Sc$_3$GeSe$_2$ (Immm) (uniaxial strain ∥ [100]: -1.5%) was studied in MACE-MPA-0 (machine-learned potential) (remark: without LO-TO splitting), where its highest-frequency Γ mode without LO–TO splitting equals 230 1/cm.

GaIn$_4$As$_3$Sb$_2$ (R3m) (P = 1.5 GPa) was studied in r2SCAN meta-GGA (remark: without LO-TO splitting), where its highest-frequency Γ mode without LO–TO splitting equals 228 1/cm.

Within HSE06+D3(BJ), HfMo$_3$S$_7$Te (P3m1) (remark: without LO-TO splitting) is found to have a highest-frequency Γ mode without LO–TO splitting of 480 1/cm.

Within SevenNet-0+D3(BJ) (machine-learned potential), ilmenite-type NbNaO$_3$ (R-3) (remark: without LO-TO splitting) is found to have a highest-frequency Γ mode without LO–TO splitting of 772 1/cm.

Within PET-MAD-S 1.6 (machine-learned potential), Hg4SSeTe2 (#121) (remark: without LO-TO splitting) is found to have a highest-frequency Γ mode without LO–TO splitting of 224 1/cm.

GaAl4N5 (R3m) (at 2 GPa) was studied in r2SCAN meta-GGA (remark: without LO-TO splitting), where its highest-frequency Γ mode without LO–TO splitting equals 876 1/cm.

Within r2SCAN meta-GGA, InNa$_2$CsCl$_6$ (R3) (remark: without LO-TO splitting) is found to have a highest-frequency Γ mode without LO–TO splitting of 271 1/cm.

Within EAM (force field), PdTa (P4/nmm) (biaxial ε$_∥$ = -1.5%, (001) plane) (remark: doubtful: it relaxed to a cell whose proportions differ from the given one's by over 8%; without LO-TO splitting) is found to have a highest-frequency Γ mode without LO–TO splitting of 170 1/cm.

CuLuSe$_2$ (C2/m) was studied in DFT (PBEsol) (remark: without LO-TO splitting), where its highest-frequency Γ mode without LO–TO splitting equals 213 1/cm.

Fe$_2$MnSi$_3$ (Cmmm) was studied in DFT (PBEsol) (remark: without LO-TO splitting), where its highest-frequency Γ mode without LO–TO splitting equals 464 1/cm.

Within SevenNet-l3i5 (machine-learned potential), Ca2AlNbO6 (I4/m) (remark: without LO-TO splitting) is found to have a highest-frequency Γ mode without LO–TO splitting of 817 1/cm.

Within EAM (force field), TiMo2Pt (Ama2) (remark: without LO-TO splitting) is found to have a highest-frequency Γ mode without LO–TO splitting of 398 1/cm.

Within DFT (PBEsol), Cu$_2$Si (R-3m) (remark: without LO-TO splitting) is found to have a highest-frequency Γ mode without LO–TO splitting of 324 1/cm.

Within HSE06 hybrid DFT, PdPtCo$_2$Si$_2$ (P4mm) (remark: without LO-TO splitting) is found to have a highest-frequency Γ mode without LO–TO splitting of 446 1/cm.

BeAg2GeTe4 (#121) (constrained to the BeAg2SnTe4 lattice) was studied in DFT (PBEsol) (remark: without LO-TO splitting), where its highest-frequency Γ mode without LO–TO splitting equals 412 1/cm.

MoWV$_2$Ta$_2$ (P4mm) was studied in r2SCAN meta-GGA (remark: without LO-TO splitting), where its highest-frequency Γ mode without LO–TO splitting equals 285 1/cm.

TaLi$_3$O$_4$ (C2/m) ((001) in-plane biaxial strain of +2%, no out-of-plane cell relaxation) was studied in DFT (PBEsol) (remark: without LO-TO splitting), where its highest-frequency Γ mode without LO–TO splitting equals 732 1/cm.

CdRbP (P6$_3$/mmc) was studied in GAM (remark: without LO-TO splitting), where its highest-frequency Γ mode without LO–TO splitting equals 232 1/cm.

Within HSE06 hybrid DFT, La2Rh3Ge (R-3m) (-4.5% biaxial strain in the (0001) plane, other dimensions held) (remark: without LO-TO splitting) is found to have a highest-frequency Γ mode without LO–TO splitting of 305 1/cm.

Within r2SCAN meta-GGA, CsH$_2$As (C2) (remark: without LO-TO splitting) is found to have a highest-frequency Γ mode without LO–TO splitting of 2051 1/cm.

Ti$_4$C$_2$SiSn (P-6m2) was studied in PET-OMAD-S (machine-learned potential) (remark: without LO-TO splitting), where its highest-frequency Γ mode without LO–TO splitting equals 635 1/cm.

Measurements on Cu3SbS4 (I-42m) find a highest zone-centre phonon of 344 cm⁻¹ (film, Raman). Within r2SCAN meta-GGA, famatinite Cu$_3$SbS$_4$ (I-42m) (biaxial ε$_∥$ = +1.6%, (100) plane) (remark: without LO-TO splitting) is found to have a highest-frequency Γ mode without LO–TO splitting of 310 1/cm.

Experiment gives H2 (P63/mmc) at ambient pressure a highest zone-centre phonon of 4150 cm⁻¹ (coherent Raman spectroscopy of the Q1(0) vibron). Within HSE06+D3, H (Pa-3) (P = 4 GPa) (remark: without LO-TO splitting) is found to have a highest-frequency Γ mode without LO–TO splitting of 4385 1/cm.

Bi$_2$HfBa (R-3m) (biaxial ε$_∥$ = +2%, (0001) plane) was studied in HSE06 hybrid DFT (remark: without LO-TO splitting), where its highest-frequency Γ mode without LO–TO splitting equals 122 1/cm.

Within rVV10, PtTiS$_2$Se$_2$ (P3m1) (uniaxial strain ∥ [1-100]: -2%) (remark: without LO-TO splitting) is found to have a highest-frequency Γ mode without LO–TO splitting of 317 1/cm.

Within DFT (PBEsol), Ti4GaC2As (P-6m2) (remark: without LO-TO splitting) is found to have a highest-frequency Γ mode without LO–TO splitting of 641 1/cm.

Tl$_2$AsF$_5$ (I4mm) was studied in DFT-LDA (remark: without LO-TO splitting), where its highest-frequency Γ mode without LO–TO splitting equals 602 1/cm.

Within PET-OMAD-S (machine-learned potential), Zn$_5$MgTe$_6$ (P3m1) (remark: without LO-TO splitting) is found to have a highest-frequency Γ mode without LO–TO splitting of 285 1/cm.

Within PET-OMat-S (machine-learned potential), Hf2TaWC4 (I4/mmm) (remark: without LO-TO splitting) is found to have a highest-frequency Γ mode without LO–TO splitting of 683 1/cm.

Within r2SCAN meta-GGA, FeRu$_3$La$_2$ (R-3m) (remark: doubtful; without LO-TO splitting) is found to have a highest-frequency Γ mode without LO–TO splitting of 218 1/cm.

Within PBEsol+D3, SnCsCl$_2$Br (Cm) (remark: without LO-TO splitting) is found to have a highest-frequency Γ mode without LO–TO splitting of 125 1/cm.

Pd$_2$PtSc (P4/mmm) (P = 15 GPa) was studied in HSE06 hybrid DFT (remark: without LO-TO splitting), where its highest-frequency Γ mode without LO–TO splitting equals 248 1/cm.